DFT results

(1 0 0)-oriented GaPO$_4$ surface (I$\bar{4}$), thickness t = 9.9 Å by GGA-PBEsol → ionization energy 8.5 eV
rhombohedral Sb (R$\bar{3}$m) by GGA-PBE (remark: doubtful: the k-mesh, or the interpolation on it, may be too coarse) → density of states within about 0.4 eV of the Fermi level 0.183 states/eV per atom
Ga$_2$CS (R3m), neutral vacancy on the Ga sublattice (V$_{Ga}$) (3-fold site), 28-atom simulation cell by DFT-LDA (remark: doubtful) → calculated widest gap near the Fermi level 0.512 eV
ZnSn3O4 (I4mm) by PET-OMat-S+D3(BJ) (machine-learned potential) → volume 17 Å³/atom
La$_2$SSe$_2$ (P$\bar{6}$m2) by GGA-PBE (remark: without LO-TO splitting) → highest zone-center phonon frequency 303 cm-1
(11$\bar{2}$0)-oriented SnGeSTe surface (R3m), thickness t = 4.1 Å by HSE06@PBE → ionization energy 5.2 eV
InCu$_3$O$_2$ (R$\bar{3}$m), Hg-on-In substitution (Hg$_{In}$), 1 of 4 replaced by GGA-PBEsol (remark: doubtful) → change in volume per atom 0.537 %
tarbuttite (HZn$_2$PO$_5$) by GGA-PBEsol → lattice constant a 5.503 Å, lattice constant b 5.673 Å, lattice constant c 6.518 Å; vs measured: a = 5.554, b = 5.699, c = 6.473 Å (powder X-ray diffraction, on the paper's own axes)
Si$_2$CGe (P3m1) by GGA-PBE → density of states within about 0.2 eV of the Fermi level 0.130 states/eV per atom
SbSe3 (P4/mmm) by GGA-PBEsol → density of states within about 0.2 eV of the Fermi level 0.557 states/eV per atom
ScGa$_2$AlN$_4$ (P2/m) by mBJ (remark: doubtful) → hole mass (harmonic mean over directions) 0.679 m_e
(0 0 1)-oriented Ti$_2$VN$_3$ surface (I4/mmm), thickness t = 12.5 Å by r²SCAN → density of states within about 0.2 eV of the Fermi level 0.510 states/eV per atom